Calculated properties

Crystal, Space group, System, expt., Theory, Remark, Volume [Å³/atom]
Sn2HfZrO6, P4/mmm, -, -, DFT-PBEsol, -, 13.9
hexagonal WN, P-6m2, -, volume 10.23 Å³/atom (diffraction), PET-MAD-S 1.6 (machine-learned potential), -, 10.1
rhombohedral Co1 Ni1 O2, R-3m, -2.4% (0001) biaxial strain, -, DFT-PBEsol, -, 8.7
Li3Ag, Fm-3m, -, -, DFT-PBEsol, -, 16.1
hexagonal Pd1 Pt1 Si1, P-62m, -0.5% (0001) biaxial strain, -, DFT-PBE, -, 14.7
tetragonal C1 Mg2 P1 Y1, P4mm, -, -, SCAN, -, 18.2
CdI2-type CoBr2, -, ferromagnetic, -, LDA+U, "doubtful: the run may have ended in a false, metastable or unconverged electronic or spin state", 21.3
cubic Li3 Sb1, Fm-3m, -, volume 17.75 Å³/atom (diffraction), DFT-PBE, -, 17.6
rhombohedral Bi1 Ge1 Pd6, R-3m, -1.5% (0001) biaxial strain, -, MACE-MPA-0 (machine-learned potential), -, 16.5
1T-HfS2, P-3m1, +1.6% (0001) biaxial strain, -, PBE+D3(BJ), -, 22.1
TiPd4AlI2, Imm2, +1.2% biaxial strain in the (001) plane, -, PBE+D3(BJ), -, 20.1
trigonal Ba2 Co1 Cu1 O6, P-3m1, -3% uniaxial strain parallel to [0001], -, CHGNet 0.3.0 (machine-learned potential), -, 13.8
orthorhombic Al1 Ga1 In1 Sb3, Imm2, -, -, PET-OMat-S (machine-learned potential), -, 32.2
rhombohedral B1 In1 P2, R3m, -1.2% (0001) biaxial strain, -, PET-MAD-S 1.6 (machine-learned potential), -, 17.8
SnSi2, C2/m, +1% uniaxial strain along [001], -, DFT-PBE, -, 25.2
monoclinic C3 Hf2 N3 Zr4, C2/m, +2.4% (100) biaxial strain, -, PET-OMAD-S (machine-learned potential), -, 12.5
hexagonal Ge1 Pt3 Si2 Ti3, P-62m, -, -, MACE-MPA-0 (machine-learned potential), -, 15.4
cubic Si7 Sn1, P-43m, -, -, GFN1-xTB (tight binding), -, 23.0
hexagonal Al1 As1 B1 N1, P-6m2, -, -, PET-MAD-S 1.6+D3(BJ) (machine-learned potential), -, 15.7
W, -, -, volume 15.85 Å³/atom (diffraction), DFT-PBE, -, 16.1
rhombohedral C1 N1 Ti2, R-3m, -2.4% uniaxial strain parallel to [1-100], -, PET-OMat-S (machine-learned potential), -, 9.8
trigonal S5 Te3 W4, P3m1, +1% uniaxial strain parallel to [1-100], -, vdW-DF-cx, -, 20.3
CsCl-type RuSi, Pm-3m, +2% biaxial strain in the (001) plane, -, DFT-PBE, -, 13.0
monoclinic Cd1 Mn2 Se4 Zn1, Pm, -, -, DFT-PBE, not the ground state, 26.2